{"formula": "CoFe3B2", "sg": "Fmm2", "xc": "optB86b-vdW", "remark": "doubtful: it includes the strain energy of another functional's geometry", "heat of formation [eV/atom]": -0.3}
{"formula": "tetragonal SnTi2PbO6", "sg": "P4mm", "xc": "WC", "heat of formation [eV/atom]": -2.4}
{"formula": "trigonal BiAuSe2", "sg": "P3m1", "xc": "revPBE+D3(BJ)", "heat of formation [eV/atom]": 0.1}
{"formula": "PtNi3GeSi3", "sg": "Pm", "xc": "PET-OMat-S (machine-learned potential)", "heat of formation [eV/atom]": -0.5}
{"formula": "rhombohedral MoWTaN3", "sg": "R3", "xc": "PET-MAD-S 1.6 (machine-learned potential)", "heat of formation [eV/atom]": -0.6}
{"formula": "tetragonal Ti2SnSrO6", "sg": "P4/mmm", "xc": "LAK", "remark": "doubtful: it includes the strain energy of another functional's geometry", "heat of formation [eV/atom]": -3.0}
{"formula": "monoclinic Ge3Sn", "sg": "P2/m", "xc": "DFT-PBEsol", "remark": "doubtful: it includes the strain energy of another functional's geometry", "heat of formation [eV/atom]": 0.1}
{"formula": "rhombohedral InLiF4", "sg": "R-3m", "xc": "PBE+D3(BJ)", "heat of formation [eV/atom]": -2.8}
{"formula": "tetragonal Zn2SSe", "sg": "P-4m2", "xc": "DFT-PBE", "heat of formation [eV/atom]": -0.7}
{"formula": "CdTa2O6", "sg": "P42/mnm", "xc": "DFT-PBEsol", "heat of formation [eV/atom]": -2.5}
{"formula": "hexagonal Ga2Y", "sg": "P6/mmm", "xc": "MACE-MPA-0 (machine-learned potential)", "heat of formation [eV/atom]": -0.7, "experiment": "formation enthalpy -204 kJ/mol (give or take 0.024, by direct synthesis calorimetry)"}
{"formula": "TiSiC2", "sg": "P3m1", "xc": "DFT-PBEsol", "heat of formation [eV/atom]": -0.2}
{"formula": "hexagonal mercury(II) sulfide (HgS)", "sg": "P63mc", "case": "initial symmetry P63mc, configuration 1", "xc": "DFT-PBE", "remark": "doubtful: it includes the strain energy of another functional's geometry", "heat of formation [eV/atom]": -0.2, "experiment": "HgS (cinnabar (red), P3121): formation enthalpy -13.9 kcal/mol"}
{"formula": "monoclinic SnSi5Ge6", "sg": "C2", "xc": "DFT-PBE", "heat of formation [eV/atom]": 0.1}
{"formula": "triclinic GaAlNAs", "sg": "P1", "xc": "DFT-PBEsol", "heat of formation [eV/atom]": -0.3}
{"formula": "tetragonal Pt2YSi2", "sg": "I4/mmm", "xc": "r2SCAN+D3(BJ)-ATM", "remark": "doubtful: it includes the strain energy of another functional's geometry", "heat of formation [eV/atom]": -1.1}
{"formula": "cubic Hf2SrBaO6", "sg": "Fm-3m", "xc": "DFT-PBEsol", "remark": "doubtful", "heat of formation [eV/atom]": -3.4}
{"formula": "tetragonal AlGaLi2Te4", "sg": "I-4", "xc": "PET-MAD-S 1.6 (machine-learned potential)", "heat of formation [eV/atom]": -0.8}
{"formula": "aluminium nitride (AlN)", "xc": "DFT (LDA)", "remark": "doubtful: it includes the strain energy of another functional's geometry", "heat of formation [eV/atom]": -1.8, "experiment": "formation enthalpy -76.1 kcal/mol, or -1.65 eV/atom (298 K, dissociation pressure)"}
{"formula": "TaNbC2", "sg": "Cm", "xc": "DFT-PBE", "heat of formation [eV/atom]": -0.7}
{"formula": "orthorhombic PtCoGeSi", "sg": "Pmn21", "xc": "DFT-PBE", "heat of formation [eV/atom]": -0.4}
{"formula": "tetragonal PdAgNaH4", "sg": "P4/nmm", "xc": "WC", "remark": "doubtful: it includes the strain energy of another functional's geometry", "heat of formation [eV/atom]": 0.0}
{"formula": "trigonal NiPd2PtSi2", "sg": "P3m1", "xc": "PET-OMat-S (machine-learned potential)", "heat of formation [eV/atom]": -0.5}
{"formula": "orthorhombic InB5As6", "sg": "Amm2", "xc": "DFT (LDA)", "heat of formation [eV/atom]": 0.6}